Computed values

Au3Ho in P6_3/mmc by DFT (r2SCAN) -> atomic volume 19.7 Å³/atom [expt.: Au3Ho (Pmmn): volume 19.13 Å³/atom (diffraction)]
IrLa2Si in Pmn2_1 by DFT (r2SCAN) -> atomic volume 25.3 Å³/atom
Cr4Cu3LaO12 in Im-3 by r2SCAN+U -> maximum atomic magnetic moment μ_max 2.24 Bohr magnetons, saturation magnetisation μ_0M_s 0.00 T, energy change from FM to the most stable non-FM ordering -111 meV per magnetic atom [expt.: ordered moment 1.6 μB (for Cr, 5 K, neutron powder diffraction)]
potassium nonachlorodimolybdate(III) in R3 by DFT-PBE -> formation energy per atom -1.43 eV atom⁻¹
Ba3O9Y4 in R3 by DFT-PBE -> atomic volume 17.3 Å³/atom
Rh2TaSbO8 in Imm2 by DFT (r2SCAN) -> crystal density 7.86 g/cm^3, E_compound − E_competing phases 0 meV/atom, cohesion energy 5.42 eV atom⁻¹
potassium fluorosilicate in P-3m1 by QSGW with the vertex -> E_g (QSGW with vertex corrections) 14.41 eV, vertex-corrected QSGW direct band gap 14.43 eV [expt.: K2SiF6 (Fm-3m): optical gap 9.6 eV (powder, 7.3 K, exciton peak in synchrotron VUV luminescence excitation spectrum)]
MgSe4Y2 spinel by DFT-PBE -> crystal density 4.31 g/cm^3, E_compound − E_competing phases 10 meV/atom, cohesion energy 4.63 eV atom⁻¹
FPrS in P4/nmm by DFT-PBE -> modulus of rigidity (G) 47 GPa, Young's modulus 121 GPa
Li2ZnO2 in P-3m1 by DFT (r2SCAN) -> modulus of rigidity (G) 46 GPa, Young's modulus 123 GPa
Br2I4PdRb2 in I4/mmm by HSEsol -> computed min. direct gap 0.56 eV, crystal density 4.83 g/cm^3, E_compound − E_competing phases 47 meV/atom
KO5V3 in P1 by r2SCAN+U -> formation energy per atom -2.40 eV atom⁻¹